Calculated properties

At the r²SCAN+D3(BJ) level, LaCuS2 (P3m1, trigonal) (1 GPa) shows a calculated minimum direct energy gap of 2.189 eV. At the PET-MAD-S 1.6 (machine-learned potential) level, HfCu2 (P6/mmm, hexagonal) shows a cell volume per atom of 14.8 Å³/atom. At the HSE06 level, ordered Ga0.4Al0.6P (R3m, rhombohedral) shows a calculated bandgap energy of 2.19 eV. According to PBEsol, TlSe-type TlInTe2 (I4/mcm, tetragonal) has a cell parameter a of 8.405 Å, a lattice constant c of 7.132 Å, a density of 7.573 g/cm³ and an average nearest-neighbor distance of 3.008 Å. When TlInTe2 (I4/mcm) is measured, a = 8.494 Å.